Calculated properties

* barium cerium oxide (Pnma, orthorhombic): DFT-r2SCAN volume 17.1 Å³/atom; vs observed: volume 17.02 Å³/atom (298 K, diffraction)
* BaCu<sub>3</sub> (R-3m, rhombohedral): DFT-r2SCAN volume 21.4 Å³/atom